Calculated properties

## rocksalt strontium selenide, Se_i (q = 0), 32-atom cell, Se-rich
TPSS results
remark: doubtful: it includes the strain energy of another functional's geometry
formation energy: 2.07 eV

## tin dioxide (SnO2) (P3121), (0001) facet, 6.3 Å film
HSE06@PBE results
electron affinity: 6.21 eV
experiment: SnO2 (rutile, P42/mnm): electron affinity = 4.5 eV (approximate, from conduction band minimum versus vacuum)

## TaW2(0 0 1) slab (Fmmm), 20.2 Å film
PBEsol results
mean nearest-neighbour (NN) spacing: 2.719 Å
geometric slab thickness excluding atomic radii: 17.93 Å
shortest nearest-neighbor distance: 2.705 Å

## BaSr4O5(0 1 0) slab (Immm), 10.4 Å film
PBEsol results
valence band maximum below the vacuum level: 3.55 eV

## PbSnSe2 (P4/nmm), (100) surface, 8.7 Å film
PBE results
theoretical lowest direct bandgap: 0.895 eV

## B2NP(11-20) slab (R3m), 5.8 Å film
optB88-vdW results
remark: doubtful: it includes the strain energy of another functional's geometry
specific surface energy: 0.09 J/m^2

## Ga4TeSe3 (P2/m), ultrathin sheet, 1 layer
HSEsol results
remark: doubtful
valence band maximum below the vacuum level: 5.96 eV

## zincblende boron nitride, O_N, 1 in 27
PBEsol results
theoretical largest gap near E_F: 4.204 eV
theoretical E_LUMO − E_HOMO: 0.000 eV
experiment: undoped BN (cubic, F-43m): band gap = 6.4 eV

## Sr2TiRuO6 (P4/mmm), H_O (next to 2 Ru), 1 in 24
TPSS results
remark: doubtful: it includes the strain energy of another functional's geometry
substitutional energy: 3.06 eV

## CsRb3PbCl6 (R-3c)
PET-MAD-S 1.6+D3(BJ) (machine-learned potential) results
average volume per atom: 33.9 Å3/atom

## cobalt monoboride (CoB) (Pnma), (0 1 0) facet, 9.1 Å film
PW91 results
remark: doubtful: it includes the strain energy of another functional's geometry
specific surface energy: 2.97 J/m^2

## TiSn2S3Se3 (R3)
r2SCAN+D3(BJ) results
average volume per atom: 23.7 Å3/atom

## In2SeS (R3m), sheet, 4 layers
rev-vdW-DF2 results
theoretical band-gap energy: 0.80 eV

## GeAsSe, ultrathin sheet
HSEsol results
theoretical largest gap near E_F: 2.776 eV
theoretical E_LUMO − E_HOMO: 2.776 eV

## Al3InP2AsSb (Pm)
PBEsol results
direction-averaged hole mass m_h (harmonic mean): 0.213 m_e
Γ-point frequency of the computational cell's topmost phonon branch: 416.8 cm-1
formation energy referenced to the Pm phases of In4P2AsSb and Al4P2AsSb: 8.131 meV atom⁻¹

## CsCl-type cesium iodide(1 1 0) slab (Pm-3m), 12.7 Å film
r²SCAN results
theoretical band-gap energy: 4.21 eV
experiment: bulk CsI (Pm-3m): band gap = 6.2 eV

## half-Heusler NiMnSb (F-43m), (110) surface, 6.2 Å film
PBEsol results
mean nearest-neighbour (NN) spacing: 2.471 Å
geometric slab thickness excluding atomic radii: 4.329 Å
shortest nearest-neighbor distance: 2.392 Å

## Pt5CdP (P4/mmm)
PBE results
cell length a: 3.973 Å
c lattice constant: 7.132 Å
density ρ: 16.50 g/cm³
mean nearest-neighbour (NN) spacing: 2.551 Å
average bond length from P to its 8 closest atoms: 2.447 Å

## BeCdHgSe3 (P3m1), (11-20) surface, 4.1 Å film
HSE06 results
theoretical lowest direct bandgap: 2.908 eV

## Ru2GeSi(0 0 1) slab (P21), 14.5 Å film
r²SCAN results
E_vac − E_F: 4.57 eV

## Sr2ZrSnO6 (P4/mbm)
SevenNet-0 (machine-learned potential) results
average volume per atom: 14.1 Å3/atom

## KO4Br(0 0 1) slab (I41/a), 13.0 Å film
RPBE results
valence band maximum below the vacuum level: 7.18 eV

## BiSbTe3, Te_Bi (q = 0) in a sheet, 20-atom cell, from the pure elements
MACE-MPA-0 (machine-learned potential) results
formation energy: 1.11 eV

## Cr2F3Cl3, Co_Cr in a sheet, 25% Co
PBEsol results
remark: doubtful: the moment doesn't fit the electron count, so bands are partly filled on this k-mesh
theoretical largest gap near E_F: 1.107 eV
theoretical E_LUMO − E_HOMO: 0.000 eV

## HZO (HfZrO4) (P21/m), (0 1 0) facet, 5.4 Å film
PBE results
electron affinity: 2.13 eV

## CrPSe4 (C2/m), sheet, 1 layer
LDA results
net magnetization: 0.48 μ_B/atom

## chalcopyrite silver gallium sulfide(1 1 0) slab, 6.0 Å film
HSE06@PBE results
valence band maximum below the vacuum level: 6.79 eV

## Pb3Sn2S4Se (Cm), Sb substituting for Sn (next to 3 S and 3 Se), 1 in 6
PET-MAD-S 1.6 (machine-learned potential) results
substitutional energy: 0.91 eV

## AlSc4N5(1 0 0) slab (I4/m), 10.4 Å film
r²SCAN results
theoretical lowest direct bandgap: 1.171 eV

## HfZr2TiO8 (I-4)
r²SCAN results
cell length a: 5.028 Å
c lattice constant: 10.44 Å

## NaSbTe2 (R-3m)
PBE+D3(BJ) results
remark: doubtful: it includes the strain energy of another functional's geometry
ΔE_f: -0.45 eV atom⁻¹

## ScGa2AlN4 (P3m1), Va_Ga (q = 0) (site 1 of 2), 32-atom cell
revPBE results
remark: doubtful: the moment doesn't fit the electron count, so bands are partly filled on this k-mesh
total magnetization of the cell: 0.807 μB
maximum atom-resolved spin moment: 0.519 μB